First-principles data

PbTaSe2 (space group P-6m2) by SCAN -> unit-cell parameter a 3.450 Å, unit-cell edge length c 9.396 Å; vs observed: a = 3.447, c = 9.353 Å (295 K, powder X-ray diffraction)
CsDyCdSe3 (space group Cmcm) by r²SCAN+D3 -> unit-cell parameter a 4.240 Å, cell parameter along the b axis 15.873 Å, unit-cell edge length c 11.066 Å; vs observed: a = 4.242, b = 15.827, c = 11.083 Å (153 K, diffraction, on the paper's own axes)
perite (PbBiO2Cl) by PBE -> unit-cell parameter a 5.716 Å, cell parameter along the b axis 12.719 Å, unit-cell edge length c 5.655 Å; vs observed: a = 5.627, b = 12.425, c = 5.575 Å (diffraction, on the paper's own axes)
L12-ordered CoPt3 by B3LYP -> unit-cell parameter a 3.952 Å; vs observed: a = 3.831 Å (Cu3Au (L1_2) type, ordered at 700 C)